Ga$_{4}$Se$_{3}$S [P3m1]
functional: PET-MAD-S 1.6+D3(BJ) (machine-learned potential)
formation energy from the elements: -0.72 eV atom⁻¹

ScInGa$_{2}$O$_{6}$ [Cm], (001) in-plane biaxial strain of +3%, no out-of-plane cell relaxation
functional: PBEsol
theoretical min. direct gap: 1.872 eV

CaGa$_{5}$ [F-43m], 2 GPa
functional: LDA
density of states at the Fermi energy: 0.596 states/eV per atom

Fe$_{3}$Co$_{2}$ [C2/m], -1% equibiaxial strain in (010)
functional: PET-OMat-S (machine-learned potential)
total energy per atom referenced to zero strain: 1.604 meV atom⁻¹
mean biaxial stress (tension positive): -2.286 GPa

BaSrTi$_{2}$O$_{6}$ (BST 50/50) [P4/mmm], uniaxial [001] strain of +3%, laterally clamped
functional: PBEsol
total energy per atom referenced to zero strain: 9.719 meV atom⁻¹
uniaxial stress (tension positive): 8.416 GPa

CaZnSeTe [R3m], at 3 GPa
functional: PBEsol
relative change in volume ΔV/V$_{0}$: -4.955 %

TaNb$_{6}$P$_{7}$ [R-3m]
functional: r2SCAN+SOC
theoretical E$_{gap}$: 0.00 eV

Ga2AlAs3 [P3m1], +2% uniaxial strain along [11-20]
functional: LDA
lowest zone-centre optic mode frequency (negative when imaginary): 55.72 cm-1

MoSeS (molybdenum sulfoselenide) [P-3m1]
functional: r2SCAN+D3(BJ)
m$_{h}$* (harmonic average over directions): 0.790 m_e

NaBiZr$_{2}$O$_{6}$ [P4mm]
functional: MACE-MPA-0 (machine-learned potential)
remark: without LO-TO splitting
highest Γ-point phonon frequency: 722 cm-1

Sn3GeSi2N8 [C2]
functional: PBE
lattice constant a: 9.865 Å
unit cell dimension b: 7.199 Å
unit-cell parameter c: 6.854 Å
density ρ: 5.581 g/cm3
average nearest-neighbor distance: 1.823 Å
lattice angle β of the conventional cell: 133.1 deg

HfTi$_{4}$C$_{2}$N$_{3}$ [R3m], -1% equibiaxial strain in (0001)
functional: r2SCAN
ε$_{⊥}$ (normal to the (0001) plane): 0.531 %

AlAs (aluminium arsenide) [F-43m], lattice parameters set to AlP values
functional: PBEsol
mean high-frequency relative permittivity: 9.076
directionally averaged long-wavelength refractive index: 3.013
optical birefringence (extraordinary minus ordinary): 0.000
observed: unstrained AlAs (F-43m): electronic permittivity 8.16; unstrained AlAs (zincblende, F-43m): refractive index 3.178 (298 K, at band-gap photon energy)

In$_{8}$Te$_{3}$Se$_{3}$S$_{2}$ [Pm], +2% equibiaxial strain in (001)
functional: PBE+D3(BJ)
remark: doubtful: the gap is so narrow that the bands may be crossed or inverted
theoretical min. direct gap: 0.103 eV

RuNiSi [F-43m]
functional: SevenNet-l3i5 (machine-learned potential)
average volume per atom: 13.7 Å^3/atom

Bi$_{2}$CSe [Cm]
functional: r2SCAN
average DOS within approximately ±0.2 eV of the Fermi level: 0.093 states/eV per atom

rocksalt yttrium monoarsenide [Fm-3m]
functional: PBE
average DOS within approximately ±0.2 eV of the Fermi level: 0.112 states/eV per atom
shear modulus (VRH average): 51.31 GPa
Hill Young's modulus E$_{H}$: 125.8 GPa
c$_{11}$: 180.0 GPa
c$_{12}$: 24.98 GPa
c$_{44}$: 38.69 GPa

wurtzite ZnSe [P63mc]
functional: PBE
density ρ: 5.074 g/cm3
average nearest-neighbor distance: 2.483 Å
lattice constant a: 4.050 Å
unit-cell parameter c: 6.652 Å
Zn-site bond length averaged over the 4 nearest neighbours: 2.485 Å
observed: density 5.26 g/cm³ (wurtzite, 300 K), a = 3.996, c = 6.54 Å (hexagonal)

NaAg4Bi2 [R-3m]
functional: PBE+SOC
average DOS within approximately ±0.2 eV of the Fermi level: 0.288 states/eV per atom

TiNb$_{3}$O$_{8}$ [Immm], -3% equibiaxial strain in (001)
functional: RPBE
average DOS within approximately ±0.4 eV of the Fermi level: 0.334 states/eV per atom

NiPdSi2 [P21], +4.5% biaxial strain in the (100) plane
functional: r2SCAN
average DOS within approximately ±0.2 eV of the Fermi level: 0.220 states/eV per atom

SnO$_{2}$ (tin(IV) oxide) [Pccn]
functional: PBEsol
theoretical E$_{gap}$: 0.51 eV
observed: SnO2 (P42/mnm): band gap 3.5 eV (approximate)

Ga6AsSb5 [Cm], +0.5% biaxial strain in the (001) plane
functional: PBEsol
theoretical E$_{gap}$: 0.00 eV

chalcopyrite AgGaS2 [I-42d], +2% biaxial strain in the (001) plane
functional: PBE
theoretical min. direct gap: 0.930 eV
observed: unstrained AgGaS2 (I-42d): band gap 2.7 eV (77 K, photoluminescence excitation)